Calculated properties

formula & space group & functional & volume [Å3/atom] & measured \\
\hline
trigonal Y$_{2}$S$_{2}$Te & P$\bar{3}$m1, trigonal & r2SCAN+D3(BJ)+SOC & 26.2 & - \\
cubic SrCaSi & F$\bar{4}$3m, cubic & GGA-PBEsol & 32.7 & SrCaSi (Pnma): volume = 30.63 Å³/atom (diffraction) \\